Calculated properties

Compound & Symmetry & Case & Theory & Calculated minimum direct band gap [eV] & measured \\
\hline
trigonal Bi$_{2}$Mg$_{2}$Sr & P$\bar{3}$m1 & (11$\bar{2}$0) surface plane, 9.7 Å film & HSE06@PBE & 1.173 & - \\
monoclinic SnSSe & P2/m & 2D sheet, 3 layers & PBE0 & 2.345 & - \\
MgGeO$_{3}$ ilmenite & - & - & HSE06@PBE & 5.463 & MgGeO3 (Pbca): optical gap 5.68 eV (polycrystal, 295 K, diffuse reflectance) \\
monoclinic AlGaInN$_{3}$ & Cm & (010) surface plane, 8.1 Å film & HSE06@PBE & 2.396 & - \\
2H-SiGe & - & - & HSE06 hybrid DFT & 1.117 & - \\
antifluorite K2PtCl6 & Fm-3m & (110) surface, 6.9 Å film & PBE0@PBE & 4.273 & - \\
monoclinic ZrHf$_{2}$S$_{6}$ & C2/m & 2D sheet, 2 layers & PBE0@PBE & 2.849 & - \\
orthorhombic Si$_{3}$Ge$_{2}$Sn & Imm2 & (100) surface plane, 6.1 Å film, hydrogen-capped & HSE06 hybrid DFT & 1.793 & - \\
3C-AlN & - & (110) surface plane, 4.7 Å film & HSE06@PBE & 3.464 & AlN (F-43m): smallest direct gap 5.93 eV (film, spectroscopic ellipsometry) \\
matlockite-type SrFBr & P4/nmm & (100) surface, 4.2 Å film & HSE06@PBE & 5.928 & - \\
rhombohedral perovskite AlLaO$_{3}$ & - & (11$\bar{2}$0) surface plane, 5.4 Å film & DFT (PBEsol) & 3.753 & bulk AlLaO3 (perovskite, R-3c): band gap 5.6 eV \\
rhombohedral SnCdO$_{3}$ & - & (11$\bar{2}$0) surface plane, 5.5 Å film & DFT (PBE) & 1.408 & bulk SnCdO3 (ilmenite, R-3): band gap 3.07 eV \\
orthorhombic Zn$_{5}$S$_{3}$SeTe & Imm2 & (100) surface plane, 7.9 Å film & LAK & 2.102 & - \\
Ca2NI & R-3m & (11-20) surface, 7.5 Å film & HSE06@PBE & 2.291 & - \\
orthorhombic GeSiO$_{4}$ & C222$_{1}$ & (110) surface plane, 10.2 Å film & HSE06@PBE & 5.945 & - \\
monoclinic ZrHfS$_{2}$Se$_{2}$ & P2/m & - & PBE0@PBE & 2.107 & - \\
NaCl-type BaO & - & - & HSE06 hybrid DFT & 3.249 & smallest direct gap 3.98 eV (NaCl type, single crystal, 2 K, direct gap at X point) \\
θ-Al2O3 & C2/m & (100) surface, 17.4 Å film & r2SCAN meta-GGA & 5.470 & bulk Al2O3 (α, R-3c): band gap 8.8 eV (direct) \\
Na3LiS4 & P-6m2 & (11-20) surface, 8.6 Å film & DFT (PBEsol) & 1.253 & - \\
orthorhombic TiZrO$_{4}$ & P2$_{1}$2$_{1}$2 & (001) surface plane, 11.4 Å film & PBE+U & 2.755 & bulk TiZrO4 (alloy, Pbcn): band gap 3.65 eV (diffuse reflectance at room temperature) \\
rhombohedral AlInPSb & R3m & (11$\bar{2}$0) surface plane, 8.4 Å film & DFT-LDA & 1.035 & - \\
orthorhombic Ge$_{2}$N$_{2}$O & Cmc2$_{1}$ & (010) surface plane, 11.6 Å film & PBE0@PBE & 3.988 & - \\
In3GaN3As & P3m1 & (11-20) surface, 5.4 Å film & revPBE+D3(BJ) & 0.552 & - \\
trigonal GaScN$_{2}$ & P3m1 & (11$\bar{2}$0) surface plane, 6.8 Å film & HSE06 hybrid DFT & 3.028 & - \\